1. In2NAs (P3m1), (11-20) surface, 5.8 Å film: DFT-PBEsol average nearest-neighbor distance 2.241 Å, film thickness measured between the outermost atomic centers 4.850 Å, shortest interatomic distance 2.075 Å
2. Tl3VSe4 (I-43m, No. 217): MACE-MPA-0 (machine-learned potential) heat of formation -0.56 eV per atom
3. ScNbPS2 (R3m, No. 160), freestanding sheet, 1 ML: DFT-PBE (remark: doubtful: it includes the strain energy of another functional's geometry) heat of formation -1.25 eV per atom
4. rhombohedral LiNbO3(11-20) surface (R3c, No. 161), 5.2 Å slab: DFT-PBE IP 6.32 eV
5. ordered Ge0.25Si0.75 (P3m1, No. 156), neutral Si vacancy (V_Si) (next to 1 Ge and 3 Si), supercell size: 72 atoms: DFT (LDA) calculated HOMO-LUMO energy gap ΔEHL 0.000 eV
6. ZnSnO3 (R32, No. 155): GW (G₀W₀@PBE) calculated bandgap energy 2.38 eV [experiment: ZnSnO3 (R-3): optical gap = 3.7 eV (at an unstated temperature, by optical absorption)]
7. BaTiO3 (Amm2, No. 38): DFT-HSE06 calculated bandgap energy 3.85 eV [experiment: BaTiO3 (P4mm): band gap = 3.2 eV]
8. NaNbCl6 (P21/c, No. 14), freestanding sheet, thickness of 2 layers: DFT (LDA) IP 7.77 eV
9. Ni5PtSi3 (Amm2, No. 38): DFT-PBEsol heat of formation -0.61 eV per atom
10. CsCl-type TiRu, neutral Ti vacancy (V_Ti), Ti-rich limit, 32-atom supercell: PET-MAD-S 1.6 (machine-learned potential) defect formation enthalpy ΔHf 3.85 eV
11. CuI (P3m1, No. 156), Te replacing I (Te_I) (site 3 of 6), x_Te = 5.56%: DFT (LDA) (remark: doubtful: the moment doesn't fit the electron count, so bands are partly filled on this k-mesh) calculated largest eigenvalue gap in the neighborhood of the Fermi level 1.522 eV, calculated HOMO-LUMO energy gap ΔEHL 0.000 eV [experiment: undoped CuI (F-43m): band gap = 2.95 eV (298 K)]
12. Hf2SSe2Te (P3m1), under +1.2% of biaxial strain in the (0001) plane (on the ordered crystal's own axes): DFT (LDA) N(E) within ~0.4 eV of EF 0.180 states/eV per atom
13. ordered Cd0.5Zn0.5Se0.5Te0.5(11-20) surface (R3m, No. 160), 8.4 Å slab: DFT (LDA) IP 5.57 eV
14. ordered LiCl0.6Br0.4 (R-3m, No. 166): DFT (LDA) (remark: without LO-TO splitting) highest phonon wavenumber at q = 0 (without LO–TO splitting) 401 cm-1 [experiment: LiCl0.6Br0.4 (alloy, Fm-3m): highest zone-centre phonon = 181 cm⁻¹ (film, 295 K, far-infrared transmission minimum)]
15. GaTaO4(110) surface (I41/amd, No. 141), 9.1 Å slab: HSE06@PBE calculated bandgap energy 5.08 eV [experiment: bulk GaTaO4 (P2/c): band gap = 4.61 eV (powder, diffuse reflectance)]
16. ordered AsSbSe0.5STe1.5 (P-1, No. 2): PET-OMat-S+D3(BJ) (machine-learned potential) heat of formation -0.14 eV per atom
17. NaLiNb2O6 (R3), Pb substituting for Li, 1 in 4: DFT-PBEsol length of lattice vector a 5.464 Å, c-axis lattice parameter 13.75 Å, mean dopant-site bond length (CN = 6) 2.539 Å, change in cell volume per atom 4.289 %
18. Ti2NP (R-3m), (11-20) surface, 7.9 Å film: DFT-PBE average nearest-neighbor distance 2.156 Å, film thickness measured between the outermost atomic centers 7.105 Å, shortest interatomic distance 2.014 Å
19. ordered Zn0.5Cd0.5S (P-4m2, No. 115): DFT (LDA) compression modulus 76 GPa
20. ordered LiTa0.5Nb0.5O3 (R3, No. 146): GW (G₀W₀@PBE) calculated bandgap energy 5.05 eV
21. Ga3P2As (I-4m2): PBE+D2 calculated largest eigenvalue gap in the neighborhood of the Fermi level 1.422 eV, calculated HOMO-LUMO energy gap ΔEHL 1.422 eV
22. TaWO4 (Cmmm, No. 65), Br replacing O (Br_O) (next to 2 Ta and 1 W), x_Br = 6.25%: DFT-r2SCAN length of lattice vector a 7.256 Å, cell length b 6.898 Å, c-axis lattice parameter 2.898 Å, mean dopant-site bond length (CN = 3) 2.491 Å, change in cell volume per atom 5.604 %
23. NiAg3(110) surface (P4/mmm, No. 123), 4.0 Å slab: DFT-PBE workfunction 4.73 eV
24. ZrSnGeSiO8 (Pm, No. 6), N replacing O (N_O) (next to 2 Ge and 1 Sn), x_N = 6.25%: DFT-r2SCAN total spin moment per cell 0.999 μ_B